DFT results

We ran GGA-PBEsol on ordered Ge₀.₂₅Si₀.₇₅ [P-4m2, no. 115] (-1.5% (100) biaxial strain) (remark: without LO-TO splitting) and found that its highest-frequency Γ mode without LO–TO splitting is 502 cm⁻¹. In the lab, Ge0.25Si0.75 (diamond-type random alloy, Fd-3m) shows a highest zone-centre phonon of 502 cm⁻¹ (film, 300 K, Raman scattering).